Computed values

GGA-PBEsol run on AlPd3 [R-3m, rhombohedral] finished: volume = 14.3 Å³/atom
PBE0 run on Al4BAs3Sb2 [R3m, rhombohedral], at 1 GPa finished: theoretical band gap = 0.51 eV
GGA-PBEsol run on Lu3AuO6 [P-1] finished: theoretical band gap = 1.85 eV
GAM run on AgNiP [P-6m2, hexagonal] (remark: doubtful: it relaxed to a cell whose proportions differ from the given one's by over 8%) finished: formation energy = 0.20 eV/atom
vdW-DF3-opt2 run on Ti2S2SeTe [P3m1, trigonal] finished: theoretical band gap = 0.00 eV
optB88-vdW run on ScHfTi2Sb2 [I4mm] finished: volume = 20.8 Å³/atom
PET-MAD-S 1.6 (machine-learned potential) run on ZnMoN2 [P63/mmc, hexagonal] finished: volume = 9.7 Å³/atom
PBEsol+SOC run on TiAlO3 [R-3, rhombohedral], +1% biaxial strain in the (0001) plane finished: density of states within about 0.2 eV of the Fermi level = 0.403 states/eV per atom, largest spin moment on one atom = 0.832 μB, largest orbital moment on one atom, in size = 0.016 μB
optB88-vdW run on Fe5Ni [P4/mmm, tetragonal] (remark: not the ground state) finished: net magnetic moment = 2.11 μB/atom
LDA run on germanium disulphide (GeS2) [I-42d, tetragonal], at 4 GPa finished: volume = 19.5 Å³/atom; vs observed: GeS2 (I-42d) at ambient pressure: volume 22.88 Å³/atom (diffraction)
PET-OMat-S+D3(BJ) (machine-learned potential) run on Be3Zn5S5Se3 [P3m1, trigonal] finished: lowest optical phonon at the zone centre (negative if imaginary) = 31.63 cm⁻¹
r²SCAN run on Ca3Pd6SnPb2 [Immm, orthorhombic] finished: density of states within about 0.4 eV of the Fermi level = 0.454 states/eV per atom, highest zone-centre vibration of the computed cell = 218.6 cm⁻¹, energy of mixing from CaPd2Sn and CaPd2Pb in the R-3m structure = 0.083 meV/atom
HSE run on Ti2CuPd5 [I4/mmm, tetragonal] finished: volume = 14.7 Å³/atom
BEEF-vdW run on SnHfSSe3 [P3m1] finished: mean electron effective mass = 0.48 m_e
r²SCAN run on Ga5P4Sb [R3m, rhombohedral] finished: density = 4.520 g/cm³, mean distance to the nearest neighbour = 2.381 Å, lattice constant a = 3.948 Å, lattice constant c = 48.52 Å, mean distance from the Ga site to its 4 nearest neighbours = 2.423 Å
HSE run on Pt2CuLi [Fm-3m, cubic] finished: lowest optical phonon at the zone centre (negative if imaginary) = 120.2 cm⁻¹
EV93 run on strontium gallium sulfide (SrGa2S4) [I422, tetragonal] finished: hole mass (harmonic mean over directions) = 0.980 m_e
r2SCAN+rVV10 run on In2BAlSb2P2 [P1, triclinic] (remark: doubtful: it includes the strain energy of another functional's geometry) finished: formation energy = -0.16 eV/atom
GGA-PBEsol run on TiMo6 [R-3m, rhombohedral] finished: phonon-limited resistivity at 300 K = 6.5 μΩ cm
r²SCAN run on MgTaCo2 [P4/mmm, tetragonal] finished: density of states within about 0.2 eV of the Fermi level = 0.472 states/eV per atom, mean Fermi velocity = 3.904 10⁵ m/s, spin polarisation near the Fermi level = 39.28 %, largest spin moment on one atom = 1.008 μB
r²SCAN run on LiPr2S3H [Immm, orthorhombic] finished: largest spin moment on one atom = 2.024 μB
HSE06+D3 run on NbSe2Br2 [C2/m, monoclinic] finished: lowest optical phonon at the zone centre (negative if imaginary) = 56.89 cm⁻¹
r2SCAN+D3(BJ) run on PdZn [C2/m, monoclinic] finished: density of states within about 0.2 eV of the Fermi level = 0.253 states/eV per atom, mean Fermi velocity = 9.484 10⁵ m/s
GGA-PBEsol run on InAl2NP2 [I-4m2] finished: hole mass (harmonic mean over directions) = 0.185 m_e, shear modulus (Hill average) = 44.00 GPa, Young's modulus (Hill average) = 114.8 GPa, elastic constant C11 = 177.1 GPa, elastic constant C12 = 68.96 GPa